First-principles data

orthorhombic sodium trithiophosphate (Cmc2₁, no. 36) / r²SCAN / B0 30 GPa
tetragonal niobium monoarsenide (I4₁md, no. 109) / r²SCAN / B0 172 GPa [observed: bulk modulus = 179.6 GPa (tetragonal, powder, 300 K, high-pressure XRD)]